Calculated properties

1. Hg1 Mg7 S2 Te6 in Pm: PET-OMat-S (machine-learned potential) Hill shear modulus 12.72 GPa, Hill-averaged Young's modulus 34.21 GPa, maximum zone-centre phonon frequency ω_max of the modelled cell 346.6 cm^-1, mixing energy relative to Mg4STe3 and Hg4STe3 in the R3m structure -9.354 meV/atom, Poisson's ratio (Voigt–Reuss–Hill average) 0.344, vL (polycrystal) 3.693 km/s
2. Rb1 Sb1 Te2 in R3m: PET-MAD-S 1.6 (machine-learned potential) Hill shear modulus 12.87 GPa, Hill-averaged Young's modulus 33.00 GPa, c11 39.51 GPa, c12 17.07 GPa, c13 17.49 GPa, c33 43.88 GPa
3. Fe2 Ga3 Pt1 U3 in P-6: PET-OMat-S (machine-learned potential) Hill shear modulus 39.63 GPa, Hill-averaged Young's modulus 107.2 GPa, maximum zone-centre phonon frequency ω_max of the modelled cell 268.5 cm^-1, mixing energy relative to UPtGa and UFeGa in the P-62m structure 2.767 meV/atom, Poisson's ratio (Voigt–Reuss–Hill average) 0.353, vL (polycrystal) 3.658 km/s
4. Au2 Ca1 Sr2 in P4/mbm: MACE-MPA-0 (machine-learned potential) Hill shear modulus 13.94 GPa, Hill-averaged Young's modulus 36.32 GPa, c11 42.03 GPa, c12 20.17 GPa, c13 27.03 GPa, c33 45.49 GPa
5. chalcopyrite copper aluminum diselenide: HSE06 hybrid DFT Hill shear modulus 30.13 GPa, Hill-averaged Young's modulus 79.18 GPa, c11 97.45 GPa, c12 58.25 GPa, c13 58.32 GPa, c33 93.91 GPa
6. chalcopyrite silver gallium selenide: HSE06 hybrid DFT Hill shear modulus 19.58 GPa, Hill-averaged Young's modulus 52.53 GPa, c11 74.48 GPa, c12 46.65 GPa, c13 47.01 GPa, c33 66.76 GPa [measured: C11 = 80.1 GPa (inelastic neutron scattering), C12 = 51.6 GPa (inelastic neutron scattering), C13 = 52.6 GPa (inelastic neutron scattering), C33 = 70.7 GPa (inelastic neutron scattering)]
7. Au4 Ge4 La1 Y3 in C2/m: PET-OMAD-S (machine-learned potential) Hill shear modulus 41.79 GPa, Hill-averaged Young's modulus 108.8 GPa, maximum zone-centre phonon frequency ω_max of the modelled cell 220.7 cm^-1, Poisson's ratio (Voigt–Reuss–Hill average) 0.301, vL (polycrystal) 3.903 km/s, vt (polycrystal) 2.080 km/s
8. HfPtPdCu in I-4m2: PET-MAD-S 1.6 (machine-learned potential) Hill shear modulus 67.06 GPa, Hill-averaged Young's modulus 178.5 GPa, c11 221.5 GPa, c12 162.3 GPa, c13 133.4 GPa, c33 286.7 GPa
9. Co4 Ni3 Rh1 Ru4 in Fmm2: MACE-MPA-0 (machine-learned potential) Hill shear modulus 117.1 GPa, Hill-averaged Young's modulus 301.5 GPa, maximum zone-centre phonon frequency ω_max of the modelled cell 224.4 cm^-1, mixing energy relative to RuCoNi and RuCoRh in the Pmm2 structure 4.915 meV/atom, Poisson's ratio (Voigt–Reuss–Hill average) 0.287, vL (polycrystal) 6.195 km/s
10. As1 Au1 N2 Ti4 in P-6m2: SevenNet-l3i5 (machine-learned potential) Hill shear modulus 56.40 GPa, Hill-averaged Young's modulus 149.3 GPa, c11 221.9 GPa, c12 87.62 GPa, c13 112.5 GPa, c33 202.6 GPa
11. Ba1 Se3 Sr3 Te1 in Immm: r2SCAN meta-GGA Hill shear modulus 25.38 GPa, Hill-averaged Young's modulus 62.82 GPa, mixing energy relative to Ba4Se3Te and Sr4Se3Te in the I4/mmm structure 22.79 meV/atom, Poisson's ratio (Voigt–Reuss–Hill average) 0.238, vL (polycrystal) 3.996 km/s, vt (polycrystal) 2.343 km/s
12. Ba3 In8 Pt4 Sr1 in Cm: SevenNet-l3i5 (machine-learned potential) Hill shear modulus 12.44 GPa, Hill-averaged Young's modulus 33.41 GPa, maximum zone-centre phonon frequency ω_max of the modelled cell 128.3 cm^-1, mixing energy relative to BaPtIn2 and SrPtIn2 in the Cmcm structure 5.724 meV/atom, Poisson's ratio (Voigt–Reuss–Hill average) 0.343, vL (polycrystal) 2.500 km/s
13. CaO2 in Immm: r2SCAN meta-GGA Hill shear modulus 42.00 GPa, Hill-averaged Young's modulus 110.8 GPa, Poisson's ratio (Voigt–Reuss–Hill average) 0.319, vL (polycrystal) 7.086 km/s, vt (polycrystal) 3.656 km/s, Debye temperature ΘD from the average sound velocity 522.4 K
14. LiNbO3-type ZnTiO3 in R3c: PET-MAD-S 1.6 (machine-learned potential) Hill shear modulus 75.84 GPa, Hill-averaged Young's modulus 200.1 GPa, c11 324.1 GPa, c12 159.9 GPa, c13 115.4 GPa, c33 256.4 GPa
15. F3 Li2 Rb1 in I4/mmm: PET-MAD-S 1.6 (machine-learned potential) Hill shear modulus 21.29 GPa, Hill-averaged Young's modulus 56.08 GPa, c11 82.10 GPa, c12 76.75 GPa, c13 14.18 GPa, c33 94.51 GPa
16. Cu4 Pd5 W1 in P4/mmm: PET-MAD-S 1.6 (machine-learned potential) Hill shear modulus 63.46 GPa, Hill-averaged Young's modulus 168.7 GPa, c11 257.8 GPa, c12 89.62 GPa, c13 149.8 GPa, c33 188.1 GPa
17. Co1 In4 in Pm-3m: PET-OMat-S (machine-learned potential) Hill shear modulus 21.20 GPa, Hill-averaged Young's modulus 56.01 GPa, c11 128.6 GPa, c12 13.85 GPa, c44 9.24 GPa, Poisson's ratio (Voigt–Reuss–Hill average) 0.321
18. Ba1 Ca1 N1 Sb1 Zn1 in P21/m: MACE-MPA-0 (machine-learned potential) Hill shear modulus 21.52 GPa, Hill-averaged Young's modulus 54.96 GPa, maximum zone-centre phonon frequency ω_max of the modelled cell 527.2 cm^-1, mixing energy relative to Ca2ZnNSb and Ba2ZnNSb in the P21/m structure -3.063 meV/atom, Poisson's ratio (Voigt–Reuss–Hill average) 0.277, vL (polycrystal) 3.759 km/s
19. As2 Ga1 In2 Sb1 in Pm: PET-OMat-S (machine-learned potential) Hill shear modulus 25.69 GPa, Hill-averaged Young's modulus 65.07 GPa, Poisson's ratio (Voigt–Reuss–Hill average) 0.266, empirically predicted hardness HV 3.880 GPa
20. Cd3 S1 Se2 Te1 Zn1 in Amm2: Stillinger-Weber (force field) Hill shear modulus 29.29 GPa, Hill-averaged Young's modulus 75.16 GPa, maximum zone-centre phonon frequency ω_max of the modelled cell 390.7 cm^-1, mixing energy relative to Cd4SSe2Te and Zn4SSe2Te in the Amm2 structure 42.35 meV/atom, Poisson's ratio (Voigt–Reuss–Hill average) 0.283, vL (polycrystal) 4.177 km/s
21. Ag1 Nb3 in Fm-3m: PET-OMAD-S (machine-learned potential) Hill shear modulus 35.41 GPa, Hill-averaged Young's modulus 99.24 GPa, ΔE_mix vs. Im-3m Nb and Im-3m Ag 222.6 meV/atom, Poisson's ratio (Voigt–Reuss–Hill average) 0.401, vL (polycrystal) 4.806 km/s, vt (polycrystal) 1.952 km/s
22. Ni3 Si4 Ti1 in Pmc21: PET-OMat-S (machine-learned potential) Hill shear modulus 62.08 GPa, Hill-averaged Young's modulus 163.7 GPa, Poisson's ratio (Voigt–Reuss–Hill average) 0.319
23. As1 O6 P1 Sc2 in R3m: HSE06 hybrid DFT Hill shear modulus 30.16 GPa, Hill-averaged Young's modulus 81.79 GPa, c11 188.5 GPa, c12 114.7 GPa, c13 61.03 GPa, c33 92.71 GPa
24. Se1 Si2 Te1 Zr2 in P4mm: r2SCAN meta-GGA Hill shear modulus 41.97 GPa, Hill-averaged Young's modulus 96.51 GPa, c11 209.8 GPa, c12 41.27 GPa, c13 26.57 GPa, c33 22.03 GPa
25. Hg2Zn3S5 in Imm2: PET-OMat-S (machine-learned potential) Hill shear modulus 24.40 GPa, Hill-averaged Young's modulus 64.32 GPa, Poisson's ratio (Voigt–Reuss–Hill average) 0.318, vL (polycrystal) 4.060 km/s, vt (polycrystal) 2.096 km/s, Debye temperature ΘD from the average sound velocity 246.9 K
26. Ir1 Pd1 in Fddd: PET-OMat-S (machine-learned potential) Hill shear modulus 100.8 GPa, Hill-averaged Young's modulus 267.1 GPa, c11 351.1 GPa, c12 206.4 GPa, c13 201.1 GPa, c33 372.2 GPa
27. Ag8 Ca1 Sr3 in C2: PET-OMAD-S (machine-learned potential) Hill shear modulus 21.10 GPa, Hill-averaged Young's modulus 55.36 GPa, maximum zone-centre phonon frequency ω_max of the modelled cell 162.8 cm^-1, mixing energy relative to CaAg2 and SrAg2 in the Imma structure 3.756 meV/atom, Poisson's ratio (Voigt–Reuss–Hill average) 0.312, vL (polycrystal) 3.385 km/s
28. Ba6 Ni1 Sr8 in R-3: MACE-MPA-0 (machine-learned potential) Hill shear modulus 7.00 GPa, Hill-averaged Young's modulus 17.69 GPa, c11 22.68 GPa, c12 7.76 GPa, c13 6.86 GPa, c33 24.20 GPa
29. Ba2 Sr1 Zn1 in P4mm: MACE-MPA-0 (machine-learned potential) Hill shear modulus 7.04 GPa, Hill-averaged Young's modulus 18.05 GPa, c11 32.12 GPa, c12 -0.19 GPa, c13 9.10 GPa, c33 23.82 GPa
30. Li4CuNCl2 in Immm: PET-MAD-S 1.6+D3(BJ) (machine-learned potential) Hill shear modulus 27.03 GPa, Hill-averaged Young's modulus 66.65 GPa, Poisson's ratio (Voigt–Reuss–Hill average) 0.233, vL (polycrystal) 5.693 km/s, vt (polycrystal) 3.359 km/s, Debye temperature ΘD from the average sound velocity 446.6 K
31. Ca2 Ga4 Ge2 La1 Si2 Y1 in C2/m: MACE-MPA-0 (machine-learned potential) Hill shear modulus 39.42 GPa, Hill-averaged Young's modulus 96.60 GPa, maximum zone-centre phonon frequency ω_max of the modelled cell 313.8 cm^-1, mixing energy relative to Ca2LaYGa4Si4 and Ca2LaYGa4Ge4 in the C2/m structure -1.605 meV/atom, Poisson's ratio (Voigt–Reuss–Hill average) 0.225, vL (polycrystal) 4.771 km/s
32. Hf1 Mo3 V8 in P3m1: PET-OMat-S (machine-learned potential) Hill shear modulus 59.67 GPa, Hill-averaged Young's modulus 161.5 GPa, c11 273.7 GPa, c12 140.5 GPa, c13 143.3 GPa, c33 252.8 GPa